Simulation summary

- Mg₃Ir (space group P6₃cm, no. 185): r2SCAN meta-GGA ρ 6.02 g cm⁻³, energy relative to competing phases -30 meV atom⁻¹, cohesive energy (E_coh) 3.41 eV atom⁻¹, DOS at the Fermi level 0.34 per eV per atom
- ThTa9 (space group P4/nmm), (001) surface: r2SCAN meta-GGA surface energy per unit area 0.82 J m-2
- Si-doped GaSb (10^19 cm⁻³) grown at 700 °C with an anion share of 0: VASP (PBEsol with hybrid band edges) (remark: in holes, at the solubility limit) common logarithm of the doping limit per cubic centimetre 19.96
- Bi₂ZrO₄Cl₂ (space group I4/mmm, no. 139): G₀W₀@r²SCAN theoretical G₀W₀ quasiparticle band gap 3.81 eV
- Zn-doped GaSe (10^18 cm⁻³) grown at 900 °C with an anion share of 0.75: our DFT code (r²SCAN) decimal logarithm of the hole number density per cubic centimetre 17.29, log₁₀(solubility/cm⁻³) 18.83, supersaturation (μ − μ_sat) -0.325 eV
- K₂Th₅Si₁₂ (space group Immm, no. 71): DFT (PBE) ρ 6.13 g cm⁻³, energy relative to competing phases 41 meV atom⁻¹, cohesive energy (E_coh) 5.09 eV atom⁻¹, DOS at the Fermi level 0.55 per eV per atom
- Ca₃SbO(211) slab (space group Pm-3m, no. 221): DFT (PBE) surface energy per unit area 0.31 J m-2
- K₃YSi₂O₇ (space group P6₃/mmc, no. 194): r2SCAN meta-GGA magnetic moment 0.00 μB per atom
- Pt₂CdZn (space group P4/mmm, no. 123): DFT (PBE) ΔE_f -0.45 eV atom⁻¹
- VNiPd₆ (space group Pm, no. 6): r2SCAN meta-GGA mean atomic volume 14.4 Å^3/atom
- 4H-SiC, doped with 10^18 cm⁻³ Al, grown at 1600 °C with anion share 0.8: VASP (PBEsol with hybrid band edges) decimal logarithm of the hole number density per cubic centimetre 15.89, thermal ionisation energy of the acceptor 0.354 eV, compensating charge density (log10 of the value in cm⁻³) 13.45, supersaturation (μ − μ_sat) -0.959 eV
- L12 LaPd3 (space group Pm-3m): DFT (PBE) magnetic moment 0.00 μB per atom
- Ag(100)|MnO|MnO|MnO at −0.5% strain: VASP (PBE+U) work function (WF) 4.51 eV, ordering energy E_order -11.3 meV, work of separation 1.39 J m-2
- Ga₃₀In₆N₃₆ containing barium as an impurity: VASP (HSE06 on PBE+U geometries) defect level above the VBM 1.188 eV, hole capture barrier 0.265 eV, log₁₀ of the hole capture coefficient C_p -8.46 cm³/s, C_n,rad 0.0404 10⁻¹³ cm³/s
- Ga₂AsSb structure under an imposed strain of +0.5%: HSE with spin-orbit coupling, exact exchange interpolated by composition energy offset of the lowest satellite valley (X or L) 0.146 eV
- Na₃AsS₄ (space group P-42₁c, no. 114): DFT (PBEsol) ΔE_f -0.77 eV atom⁻¹
- MgNiF₆ (space group R-3, no. 148): r2SCAN meta-GGA theoretical E_gap 2.13 eV
- BaMg₂Sb₂ (space group P-3m1, no. 164): HSE06 hybrid DFT magnetic moment 0.00 μB per atom
- Mg₂Hf₃ (space group P-3m1, no. 164): r2SCAN meta-GGA ρ 8.61 g cm⁻³, energy relative to competing phases 62 meV atom⁻¹, cohesive energy (E_coh) 4.45 eV atom⁻¹, DOS at the Fermi level 0.87 per eV per atom
- WS2 with 25% MoS2, doped with 10^20.62 cm⁻³ Nb, grown at 1000 °C with anion share 1 and 10^−4 bar of hydrogen, annealed at 675 °C: HSE06 defect energies with mass action (remark: hydrogen from H2 or its compound with the anion, whichever gives it the lower chemical potential; an upper limit) compensating charge density (log10 of the value in cm⁻³) 12
- RbLiO (space group P4/nmm, no. 129): r²SCAN+rVV10 mean atomic volume 14.9 Å^3/atom [measured: RbLiO (Pnma): volume 17.11 Å³/atom (diffraction)]
- Ra2BaTiO5 (space group Fmmm): r2SCAN meta-GGA elongation of the crystal's equilibrium form 1.13, flatness of the equilibrium crystal shape 1.03, percentage area of the main crystallographic form in the equilibrium habit 75 %, mean surface energy of the equilibrium morphology 0.70 J m-2, energy of formation of a 5 nm nanocrystal -2.991 eV atom⁻¹, Wulff shape sphericity Ψ 0.90
- LaPd₂In (space group P6₃/mmc, no. 194): r2SCAN meta-GGA mean atomic volume 22.1 Å^3/atom [measured: volume 21.84 Å³/atom (293 K, diffraction)]
- RbYSe₂ (space group R-3m, no. 166): r²SCAN+rVV10 ρ 4.57 g cm⁻³, energy relative to competing phases -173 meV atom⁻¹, cohesive energy (E_coh) 4.69 eV atom⁻¹
- Na₃LiSi₂O₆(101) slab (space group P2₁, no. 4): r²SCAN+rVV10 surface energy per unit area 1.06 J m-2
- TlAsTeO₆ (space group P312, no. 149): r2SCAN meta-GGA mean atomic volume 15.5 Å^3/atom
- LaCu₂GaSe₄ (space group I-42m, no. 121): r²SCAN+rVV10 ΔE_f -0.96 eV atom⁻¹
- CaTmBC2 (space group I4mm): r2SCAN meta-GGA (remark: 4f moments left out) magnetic moment 0.00 μB per atom
- arsenic in the (001) face of silicon at +3 percent strain with the aluminum chemical potential set to Δμ = −0.9 eV: our DFT code (r²SCAN) surface energy (E_surf) 1.41 J m-2, surface-clearing potential -0.350 eV, distance in μ from phase coexistence 0.55 eV, segregation energy E_seg -1.44 eV
- D022 TaPd3 (space group I4/mmm): r²SCAN+rVV10 ρ 13.83 g cm⁻³, cohesive energy (E_coh) 5.91 eV atom⁻¹, DOS at the Fermi level 0.33 per eV per atom
- LiBaAl₄O₆N (space group P6₃mc, no. 186): HSE06 hybrid DFT theoretical smallest valence-to-conduction band separation at the same k-point 6.70 eV
- Hf₅AlSn₃ (space group P6₃/mcm, no. 193): r2SCAN meta-GGA mean atomic volume 20.8 Å^3/atom